C18H10Cl2O2S2 (P-1), at 8 GPa
functional: rVV10
volume per atom: 8.8 Å^3/atom
measured: C18H10Cl2O2S2 (P-1) at ambient pressure: volume 11.20 Å³/atom (130 K, diffraction)

FePt2Zn (P4/mmm), -1.2% (001) biaxial strain
functional: PBEsol
mean in-plane normal stress in the tension-positive convention: -3.243 GPa

Co3PtNi2 (P3m1)
functional: MACE-MPA-0 (machine-learned potential)
volume per atom: 12.1 Å^3/atom

Cs2NiRhS4 (P2/c), -1% uniaxial strain parallel to [010]
functional: HSE06
volume per atom: 22.1 Å^3/atom

AgCu2Sn4 (R-3m)
functional: HSE06
calculated VBM–CBM gap: 0.00 eV

MnRhTe (F-43m)
functional: PBEsol+DMFT
long-time d-shell moment in the paramagnet (maximum over sites): 3.891 μB
largest instantaneous d-electron local moment: 3.991 μB

TaNb11 (Immm)
functional: PBEsol
DOS near EF (about ±0.4 eV): 1.412 states/eV per atom

AlB4Sb3As2 (R3m), +1.5% uniaxial strain along [11-20]
functional: MACE-MPA-0 (machine-learned potential)
strain energy: 1.186 meV per atom
uniaxial stress (tension positive): 1.407 GPa

C15 UAl2
functional: PBEsol+SOC
DOS near EF (about ±0.2 eV): 1.829 states/eV per atom
highest spin moment of any atom: 1.696 μB
maximum on-site orbital magnetic moment (absolute value): 1.549 μB

CS14 (R-3m), at 6 GPa
functional: HSE06+D3(BJ)
remark: doubtful
electron effective mass: 0.58 m₀

Fe2CoNiGe8 (Immm), -0.8% (010) biaxial strain
functional: HSE12s
DOS near EF (about ±0.4 eV): 0.202 states/eV per atom
DOS spin polarization near EF: -11.10 %
highest spin moment of any atom: 2.049 μB

Sr2HfTiO6 (I4/m), under +4.5% shear between [001] and [110]
functional: PBEsol
remark: doubtful
hole eff. mass (directional harmonic avg.): 1.883 m₀

Y3Rh2ZnIn3 (P-62m)
functional: PBEsol+DMFT
long-time d-shell moment in the paramagnet (maximum over sites): 0.039 μB
largest instantaneous d-electron local moment: 1.171 μB
quasiparticle mass renormalisation: 1.026

Ge2SiN4 (I-42d), -1% uniaxial strain parallel to [001]
functional: GW (G0W0 from r2SCAN)
calculated VBM–CBM gap: 4.56 eV

In4AlN4Sb (Imm2)
functional: GAM
volume per atom: 19.7 Å^3/atom

Li2TeS4 (I-42m)
functional: r2SCAN+rVV10
remark: doubtful: two programs disagree under rev-vdW-DF2
volume per atom: 23.9 Å^3/atom

Al5P4Sb (R3m)
functional: PET-OMat-S (machine-learned potential)
lowest zone-center optical phonon frequency (negative if imaginary): 53.93 cm-1

Pd2Si (P-62m), -2% biaxial strain in the (10-10) plane
functional: HSE06
DOS near EF (about ±0.2 eV): 0.161 states/eV per atom
strain energy: 7.022 meV per atom
mean in-plane normal stress in the tension-positive convention: -4.288 GPa

AgPtCuAl5 (P4mm)
functional: PET-OMat-S (machine-learned potential)
lowest zone-center optical phonon frequency (negative if imaginary): 26.24 cm-1

Ba4NiNbO8 (Cmmm)
functional: HSE06
highest spin moment of any atom: 1.094 μB

CrPd4Au3 (I4/mmm), ↑↓↑↓ spin stacking of (110) planes
functional: PBEsol
volume per atom: 15.3 Å^3/atom

CTe2 (Pbcn), at 1 GPa
functional: evGW0@r2SCAN
calculated smallest direct gap: 1.665 eV

CuSiP2 (I-42d), -1.2% uniaxial strain parallel to [100]
functional: PET-OMAD-S (machine-learned potential)
volume per atom: 17.4 Å^3/atom

Mn3Cu5 (P2/m)
functional: PBEsol
E_form: 0.15 eV atom⁻¹